According to r2SCAN, 2H-AgCoO2 (+2.25% biaxial strain in the (0001) plane, other dimensions held) has a lowest optical phonon frequency at Γ (imaginary shown as negative) of 43.03 cm⁻¹. According to LAK, Ga3 Zr1 [Pm-3m] has a calculated band gap Eg of 0.00 eV. In the lab, Ga3 Zr1 (I4/mmm) shows a band gap of 0 eV (a metal, no gap). At the LDA level, Cd1 Te3 Zn2 [I-4m2] shows an average volume per atom of 28.6 Å3/atom. According to PBE+D3, LaCuNCl [R3m] (at 1.5 GPa) has a calculated direct band gap of 2.324 eV. At the vdW-DF level, Ga2 In1 N4 Y1 [Pmmm] (remark: doubtful) shows a density of states within about 0.2 eV of the Fermi energy of 0.166 states/eV per atom. According to PBEsol, Li1 O6 Ta1 Te1 [Imma] (remark: without LO-TO splitting) has a maximum zone-center phonon frequency (no LO-TO splitting) of 912 cm⁻¹. At the PBE level, CsRbNaScF6 [P42/mmc] shows a ΔEf of -3.31 eV per atom. At the rev-vdW-DF2 level, tolbachite (CuCl2) shows a minimum distance from Cu to its nearest neighbors of 2.288 Å and a d_max from Cu to its first coordination shell of 2.288 Å. At the PET-OMAD-S (machine-learned potential) level, Bi1 Cu1 S2 [Pnma] (-1.5% uniaxial strain along [100]) shows an average volume per atom of 21.0 Å3/atom. As measured, unstrained Bi1 Cu1 S2 (Pnma) has a volume of 21.85 Å³/atom (diffraction). According to r2SCAN, ordered ZnSe0.5Te0.5 [R3m] (remark: without LO-TO splitting) has a maximum zone-center phonon frequency (no LO-TO splitting) of 209 cm⁻¹. At the r2SCAN level, LiNO3 [R-3c] shows an average volume per atom of 9.4 Å3/atom. According to PBE0, O9 Sr3 Ti2 Zr1 [P4/mmm] (on the lattice of Ba3ZrTi2O9) has a calculated direct band gap of 4.197 eV. At the PBEsol level, ordered Ge1.5Si1.5N4 [Cc] shows a minimum distance from Si to its nearest neighbors of 1.737 Å and a d_max from Si to its first coordination shell of 1.784 Å. According to SevenNet-l3i5 (machine-learned potential), Al2 La1 O6 Y1 [Fm-3m] has a ΔEf of -3.24 eV per atom. At the PBE level, BiIn3O6 [R3] (+2.4% biaxial strain in the (11-20) plane) (remark: doubtful) shows a hole effective mass mh* harmonically averaged over directions of 2.521 mₑ. At the PBE level, ordered W0.375Mo0.625N [P3m1] (+1% biaxial strain in the (0001) plane) shows an E_strain of 3.152 meV atom⁻¹ and an average of the two in-plane principal stresses (tension taken as positive) of 5.744 GPa.